First-principles data

DFT (PBEsol) predicts that Cd$_2$Si$_2$PSbAs$_2$ (C2) (uniaxial [010] strain of -1%) (remark: without LO-TO splitting) has a top optical phonon of 446 cm⁻¹.
DFT (PBEsol) predicts that the niobium vanadium nitride Nb$_4$VN$_5$ (Amm2) (remark: without LO-TO splitting) has a top optical phonon of 588 cm⁻¹.
DFT (PBEsol) gives c-BAs (uniaxial [001] strain of -1.5%) (remark: without LO-TO splitting) a top optical phonon of 698 cm⁻¹. In the lab, unstrained BAs (zinc blende, F-43m) shows a highest zone-centre phonon of 698 cm⁻¹ (single crystal, 294 K, Raman spectroscopy).
PET-MAD-S 1.6 (machine-learned potential) gives the hafnium zirconium titanium nitride Hf$_2$ZrTi$_3$N$_6$ (C2/m) (uniaxial [100] strain of +1.6%) (remark: without LO-TO splitting) a top optical phonon of 556 cm⁻¹.
DFT (PBEsol) predicts that Ba$_2$YO$_3$F (P4/nmm) (remark: without LO-TO splitting) has a top optical phonon of 566 cm⁻¹.
r2SCAN meta-GGA gives Nb$_2$Si$_3$C$_5$ (R3m) (remark: without LO-TO splitting) a top optical phonon of 850 cm⁻¹.
PET-OMAD-S (machine-learned potential) predicts that LaY$_3$Sb$_2$Se$_2$ (Pm) ((100) biaxial strain, ε = -0.5%) (remark: without LO-TO splitting) has a top optical phonon of 189 cm⁻¹.
r2SCAN+D4 gives K2NiF4-type Ca$_2$SiO$_4$ (I4/mmm) ((100) biaxial strain, ε = +2%) (remark: without LO-TO splitting) a top optical phonon of 795 cm⁻¹.
DFT (PBEsol) gives tetragonal AgGaS$_2$ (+2.4% [110] uniaxial strain, lateral dimensions fixed) (remark: without LO-TO splitting) a top optical phonon of 341 cm⁻¹. Experiment gives unstrained AgGaS2 (I-42d) a highest zone-centre phonon of 368.3 cm⁻¹ (E(TO) mode).
r2SCAN meta-GGA predicts that LuCuNO (P4/mmm) (remark: without LO-TO splitting) has a top optical phonon of 583 cm⁻¹.
DFT (PBEsol) predicts that the magnesium zinc oxide MgZn$_5$O$_6$ (P3m1) (remark: without LO-TO splitting) has a top optical phonon of 597 cm⁻¹.
DFT (PBEsol) predicts that Nb3Mo (Cmcm) (remark: without LO-TO splitting) has a top optical phonon of 248 cm⁻¹.
SevenNet-0 (machine-learned potential) gives Co$_2$NiSi$_3$P$_6$ (C2) ((010) biaxial strain, ε = +2.4%) (remark: doubtful: it relaxed to a cell whose proportions differ from the given one's by over 8%; without LO-TO splitting) a top optical phonon of 450 cm⁻¹.
r2SCAN meta-GGA predicts that CdSc$_2$SiN$_4$ (I$\bar{4}$2m) (pressure: 10 GPa) (remark: without LO-TO splitting) has a top optical phonon of 838 cm⁻¹.
r2SCAN meta-GGA predicts that the calcium cadmium zinc telluride CaCd$_2$ZnTe$_4$ (R3m) (remark: without LO-TO splitting) has a top optical phonon of 225 cm⁻¹.
r2SCAN meta-GGA predicts that NbVW (P-3m1) (+3.6% shear strain between [0001] and [1-100]) (remark: without LO-TO splitting) has a top optical phonon of 274 cm⁻¹.
rev-vdW-DF2 gives SbSCl (P3m1) (remark: without LO-TO splitting) a top optical phonon of 283 cm⁻¹.
PET-OMAD-S (machine-learned potential) predicts that MgCd$_4$SSe$_4$ (Imm2) (remark: without LO-TO splitting) has a top optical phonon of 324 cm⁻¹.
r2SCAN meta-GGA gives Hf4NiZn (Cmmm) (on the lattice of Hf4PdZn) (remark: without LO-TO splitting) a top optical phonon of 171 cm⁻¹.
rVV10 predicts that Zr$_2$S$_2$SeTe (P3m1) ((0001) biaxial strain, ε = +1.5%) (remark: without LO-TO splitting) has a top optical phonon of 292 cm⁻¹.
PET-OMat-S (machine-learned potential) gives Cu$_2$ZnGeSe$_3$Te (Cm) (in the unit cell of Cu$_2$CdGeSe$_3$Te) (remark: without LO-TO splitting) a top optical phonon of 221 cm⁻¹.
PET-MAD-S 1.6+D3(BJ) (machine-learned potential) gives LaLu$_2$F$_3$At$_6$ (Cm) (remark: without LO-TO splitting) a top optical phonon of 288 cm⁻¹.
r2SCAN meta-GGA gives zinc blende MgTe (remark: without LO-TO splitting) a top optical phonon of 239 cm⁻¹. In experiments on MgTe (phase not stated), the zone-centre TO phonon is 235 cm⁻¹ (300 K, Raman spectroscopy).
r2SCAN meta-GGA predicts that the tungsten aluminum oxide WAlO$_4$ (C2/m) ((001) biaxial strain, ε = +2%) (remark: without LO-TO splitting) has a top optical phonon of 874 cm⁻¹.